Calculated properties

MoS4W [Pmma, no. 51], neutral Cu interstitial, supercell size: 24 atoms, reference: pure elements by r²SCAN+D3(BJ) → ΔEf 1.53 eV
GeSi13 [R3m, no. 160], neutral Si vacancy defect (site 6 of 13), supercell of 42 atoms by PBEsol → mean outward relaxation of the nearest neighbours around the defect -0.499 Å, greatest distance moved by any host atom 1.210 Å
Nb2CoCuSn2 [P3m1], (11-20) surface, 8.7 Å film by PBEsol → near-Fermi-level density of states (DOS, window half-width ≈ 0.2 eV) 0.790 states/eV per atom
CdMg3SeTe3 [Pmm2, no. 25] by PET-MAD-S 1.6 (machine-learned potential) → V/N 32.2 Å³ per atom
S2Se3Sn5 [R-3m, no. 166] by SevenNet-0 (machine-learned potential) → V/N 26.7 Å³ per atom
C4PdPtRb4 [C2/m, no. 12] by AM05 (remark: doubtful: it includes the strain energy of another functional's geometry) → ΔEf 0.05 eV per atom
orthorhombic BCr by r²SCAN → a-axis length 2.903 Å, b-axis length 7.797 Å, lattice constant c 2.901 Å; vs experiment: a = 2.967, b = 7.868, c = 2.931 Å (Guinier-Hägg X-ray diffraction, on the paper's own axes)
In2PSb [P3m1, no. 156] by PBE (remark: doubtful) → c44 18.52 GPa, Hill-averaged Poisson ratio 0.289, empirical-model Hv 3.298 GPa, polycrystalline P-wave velocity 3.812 km/s, aggregate shear-wave velocity VS 2.075 km/s, elastic Debye temperature θD 218.7 K
Ba3NaO9Ru2 [P63/mmc, no. 194], Ba-site La (site 1 of 2), site fraction 1/6 by HSE06 (remark: not the ground state) → calculated energy gap between occupied and unoccupied states 0.129 eV, net spin magnetisation per cell 9 μB, largest atomic spin magnetic moment 1.383 μB
AsIn4Sb3 [P-43m, no. 215], neutral In antisite on the As site, supercell of 32 atoms by PBE → calculated energy gap between occupied and unoccupied states 0.000 eV
SeSnTi (11-20) [P3m1, no. 156], slab thickness = 5.0 Å by LDA → electron work function 4.38 eV
GaInS3 (11-20) [R3c, no. 161], slab thickness = 6.4 Å by PBE0@PBE → calculated Eg 2.79 eV; vs experiment: bulk GaInS3 (P61): band gap = 2.73 eV (imaging spectroscopic ellipsometry)
Hg3Sn [C2/m, no. 12] by PBEsol → Hg–neighbour distance averaged over the 12 closest atoms 3.261 Å
periclase (MgO), (001) face, slab thickness = 4.2 Å by r²SCAN (remark: doubtful: it includes the strain energy of another functional's geometry) → E_surf 1.12 J/m2; vs experiment: surface energy = 1.2 J/m² ((001) face, extrapolated to 0 K)
Al4AsP3 [P-43m] by PET-OMAD-S (machine-learned potential) → ΔEf -0.53 eV per atom
HfTaTe4 [P2/m, no. 10] by rev-vdW-DF2 → V/N 28.0 Å³ per atom